IrRhCo2(100) in I-4m2, no. 119, 5.4 Å thick by HSEsol -> DOS within ~0.2 eV of E_F 0.414 states/eV per atom, near-E_F spin polarization -4.36 %, largest local spin magnetic moment μ_spin 2.274 Bohr magnetons
BaIrNiSi2 in I-4m2, no. 119, Pt_Ni center, 1 out of 5 by OFR2 -> DOS within ~0.4 eV of E_F 0.527 states/eV per atom
V4InC2Sb in P-6m2, no. 187, Zn_In center, 1 out of 4 by LDA -> DOS within ~0.4 eV of E_F 0.793 states/eV per atom
Ba2CdH6 in I4/mmm, no. 139, neutral Cd_Ba center, 36 atoms per supercell by HSE06 -> calculated max. energy gap near E_F 2.078 eV, calculated E_gap (HOMO-LUMO) 2.078 eV
BaAgSF in P4/nmm, (100) surface, 8.4 Å film by r²SCAN -> surface energy per unit area 0.67 J/m²
ordered In0.5Ga0.5P0.75As0.25 in Fmm2, no. 42, neutral As_i center, 32 atoms per supercell by HSE06 -> calculated max. energy gap near E_F 0.277 eV, calculated E_gap (HOMO-LUMO) 0.277 eV, total spin moment m_s of the cell 1 Bohr magnetons, largest local spin magnetic moment μ_spin 0.186 Bohr magnetons
SrAgO2 in P4/mmm, no. 123, neutral Vac_O center, vs. pure elements, 32 atoms/cell by HSE06 (remark: doubtful: it includes the strain energy of another functional's geometry) -> defect formation energy 1.08 eV
ErV2Ga4 in I4/mmm, no. 139 by MACE-MPA-0 (machine-learned potential) -> V/N 16.1 Å³ per atom; vs measured: volume 16.22 Å³/atom (diffraction)
Nb3V2N5 in P-6m2, no. 187, neutral Va_V center, 40 atoms per supercell by r²SCAN -> DOS within ~0.4 eV of E_F 0.267 states/eV per atom, near-E_F spin polarization 28.18 %, total spin moment m_s of the cell 1.54 Bohr magnetons, largest local spin magnetic moment μ_spin 0.507 Bohr magnetons
CdZn3S3Se in Cm, (010) surface, 5.9 Å film by HSE06 -> mean nearest-neighbour (NN) spacing 2.328 Å, film thickness (nucleus to nucleus) 4.299 Å, min. internuclear distance 2.255 Å
ordered Zn0.5Cd1.5As2O7 in P1, no. 1 by MACE-MPA-0 (machine-learned potential) (remark: doubtful: the cell and its end members may not have kept one structure) -> mixing energy relative to Zn2As2O7 and Cd2As2O7 in the P-1 structure 1.493 meV per atom
Ta5W4Al(110) in P4/mmm, no. 123, 4.6 Å thick by PET-OMat-S (machine-learned potential) -> surface energy per unit area 2.54 J/m²